Simulation summary

- Ba2FeTaO6 (P4/mmm): revTPSS (remark: not the ground state) magnetic moment 0.43 μB per atom
- monoclinic PtPdGeSi (P21/m), +1% (100) biaxial strain: DFT-PBE DOS within ~0.2 eV of E_F 0.290 states/eV per atom
- tetragonal Nb5S4 (I4/m): GFN1-xTB (tight binding) (remark: without LO-TO splitting) top zone-centre optical mode 220 cm^-1
- TiMoN (I-4m2), +1.6% biaxial strain in the (001) plane: WC DOS within ~0.2 eV of E_F 0.571 states/eV per atom
- rutile GeO2 (P42/mnm), at 15 GPa: DFT-PBEsol (remark: without LO-TO splitting) top zone-centre optical mode 892 cm^-1 [lab value: GeO2 (rutile-type, P42/mnm) at ambient pressure: highest zone-centre phonon = 873 cm⁻¹ (300 K, micro-Raman spectroscopy)]
- orthorhombic SrPbZr2O6 (Pmm2), -1.2% uniaxial strain parallel to [010]: DFT-PBE distance from Pb to its farthest first-shell neighbor 2.536 Å, average lateral strain 0.410 %
- monoclinic Mn5O8 (C2/m): DFT-PBE volume per atom 10.6 Å^3/atom [lab value: volume = 10.42 Å³/atom (diffraction)]
- orthorhombic SrCaVMnO6 (Pmmm): MACE-MPA-0 (machine-learned potential) volume per atom 11.7 Å^3/atom